Simulation summary

Task: estimate the PBEsol result for In4AlP5 (space group R3m) (remark: doubtful: it includes the strain energy of another functional's geometry).
Answer: formation energy -0.25 eV per atom

Task: estimate the LDA result for BaSrAu4O8 (space group I-4) (remark: doubtful: it includes the strain energy of another functional's geometry).
Answer: formation energy -1.35 eV per atom

Q: What does MACE-MPA-0 (machine-learned potential) give for Cs3CuO (space group P63/mmc, no. 194)?
A: The formation energy is -0.48 eV per atom.

Task: estimate the r2SCAN+rVV10 result for ZnHgTe2 (space group R3m, no. 160) (remark: doubtful: it includes the strain energy of another functional's geometry).
Answer: formation energy -0.31 eV per atom

Task: estimate the LDA result for clinopyroxene MgGeO3 (space group C2/c, no. 15) (remark: doubtful: it includes the strain energy of another functional's geometry).
Answer: formation energy -2.44 eV per atom
Experiment gives MgGeO3 (phase not stated) a formation enthalpy of -1208.3 kJ/mol (298 K).

Q: What does PBE give for KAlF4 (space group I-4m2, no. 119)?
A: The formation energy is -3.22 eV per atom.

Task: estimate the RPBE+D3 result for wurtzite ZnTe (space group P63mc, no. 186) (remark: doubtful: it includes the strain energy of another functional's geometry).
Answer: formation energy -0.40 eV per atom
When ZnTe (F-43m) is measured, the formation enthalpy is -28.1 kcal/mol (298 K).

Q: What does PET-OMat-S+D3(BJ) (machine-learned potential) give for In3Se2S (space group Cm, no. 8)?
A: The formation energy is -0.53 eV per atom.

Task: estimate the PBEsol result for a sheet of Sn2Ge2SeS7.
Answer: formation energy -0.31 eV per atom

Task: estimate the PBE+D3(BJ) result for a sheet of Mo3Se4 (space group R-3m, no. 166) (layer count 1).
Answer: formation energy -0.17 eV per atom

Task: estimate the LAK result for Cd3HgTe4 (space group Cm, no. 8) (remark: doubtful: it includes the strain energy of another functional's geometry).
Answer: formation energy -0.43 eV per atom

Q: What does PBE give for Cs2PbGeI2Br4 (space group I4/mmm, no. 139) (remark: doubtful: it includes the strain energy of another functional's geometry)?
A: The formation energy is -1.23 eV per atom.

Q: What does r2SCAN give for In5NP3As (space group Imm2, no. 44)?
A: The formation energy is -0.23 eV per atom.

Task: estimate the PBEsol result for TaNb2Cr3N6 (space group P31m).
Answer: formation energy -0.72 eV per atom

Task: estimate the PBEsol result for Sn3Ge (space group I-42d).
Answer: formation energy 0.03 eV per atom

Task: estimate the vdW-DF-cx result for Ta2O5 (space group Cmmm, no. 65) (remark: doubtful: it includes the strain energy of another functional's geometry).
Answer: formation energy -2.97 eV per atom
In experiments on Ta2O5 (phase not stated), the formation enthalpy is -2020 kJ/mol.

Q: What does PBE give for rock-salt TiN (remark: doubtful: it includes the strain energy of another functional's geometry)?
A: The formation energy is -1.73 eV per atom.
Experiment gives it a formation enthalpy of -338.1 kJ/mol (298 K).

Q: What does PBE give for Fe3Co2Ni (space group Cmmm, no. 65)?
A: The formation energy is -0.01 eV per atom.

Task: estimate the r2SCAN result for Ti4TeS3 (space group P-6m2, no. 187).
Answer: formation energy -1.32 eV per atom

Task: estimate the LDA result for a sheet of LiGaCl4 (space group C2/m, no. 12) (layer count 1) (remark: doubtful: it includes the strain energy of another functional's geometry).
Answer: formation energy -1.51 eV per atom

Q: What does rVV10 give for a sheet of SnGeSb4Te8 (space group Cm, no. 8) (layer count 1)?
A: The formation energy is -0.07 eV per atom.

Q: What does MS2 give for In3Sb3SeTe4S4 (space group Cm) (remark: doubtful: it includes the strain energy of another functional's geometry)?
A: The formation energy is -0.29 eV per atom.

Q: What does MACE-MPA-0+D3(BJ) (machine-learned potential) give for CdZnGeO4 (space group Pmma)?
A: The formation energy is -1.55 eV per atom.

Q: What does MACE-MPA-0 (machine-learned potential) give for GeSc2Se2Te2 (space group Pmm2, no. 25)?
A: The formation energy is -1.00 eV per atom.